First-principles data

EAM (force field) run on NiPtCo2 in C2/m, +1.2% biaxial strain in the (001) plane finished: V/N = 11.8 A^3/atom
PBEsol run on AlTlPAs in Cc finished: V/N = 24.7 A^3/atom
SevenNet-l3i5 (machine-learned potential) run on ZrTi3O8 in P1, -0.5% biaxial strain in the (001) plane finished: V/N = 12.5 A^3/atom
SevenNet-0 (machine-learned potential) run on VKS2 in R3m finished: V/N = 20.8 A^3/atom
r²SCAN+D3(BJ) run on MoSiC2 in P6_3mc, +2% biaxial strain in the (0001) plane finished: V/N = 11.9 A^3/atom
PBEsol run on BC2As in Pmm2 finished: V/N = 9.2 A^3/atom
PBEsol run on ZnMgO2 in Ima2 finished: V/N = 11.8 A^3/atom
r2SCAN run on FeMg3B8 in Cmmm (remark: doubtful) finished: V/N = 9.1 A^3/atom
PET-MAD-S 1.6 (machine-learned potential) run on HfSiO4 (hafnium(IV) silicate) in Cmmm finished: V/N = 10.1 A^3/atom [expt.: HfSiO4 (I41/amd): volume = 10.73 Å³/atom (diffraction)]
SevenNet-0 (machine-learned potential) run on Au3In2 in P-3m1 finished: V/N = 22.3 A^3/atom
PBEsol run on Nb2CN in Pm finished: V/N = 10.8 A^3/atom
PET-MAD-S 1.6 (machine-learned potential) run on Ga2PAs in F-43m finished: V/N = 21.5 A^3/atom
r²SCAN+D3(BJ) run on H3TeCCl3 in P2_1/c, -1% uniaxial strain along [010] finished: V/N = 18.4 A^3/atom [expt.: unstrained H3TeCCl3 (P21/c): volume = 18.84 Å³/atom (diffraction)]
PBEsol run on SnBi2NiO6 in R3 finished: V/N = 13.0 A^3/atom
PBEsol run on TiZrBa2O6 in Amm2 finished: V/N = 13.8 A^3/atom
r2SCAN run on GaYScN3 in C2/c finished: V/N = 12.0 A^3/atom
rev-vdW-DF2 run on SiSeI2 in C2/m (remark: doubtful) finished: V/N = 32.1 A^3/atom
SevenNet-l3i5 (machine-learned potential) run on CuAu-I ordered GaInAs2 finished: V/N = 26.7 A^3/atom
rVV10 run on Al2NP in P-3m1 finished: V/N = 17.6 A^3/atom
MACE-MPA-0 (machine-learned potential) run on Sn2Sr2O5Te in I422, at 2 GPa finished: V/N = 16.9 A^3/atom
MACE-MPA-0 (machine-learned potential) run on RuK2Cl3Br3 in R3m finished: V/N = 30.5 A^3/atom
EAM (force field) run on AlCuNi in P3m1 (remark: doubtful: it relaxed to a cell whose proportions differ from the given one's by over 8%) finished: V/N = 13.1 A^3/atom
PBE run on PbAs2Sb2O9 in I4/mmm, at 2.5 GPa finished: V/N = 15.0 A^3/atom
PET-OMat-S (machine-learned potential) run on TaZrC2 in R-3m finished: V/N = 12.0 A^3/atom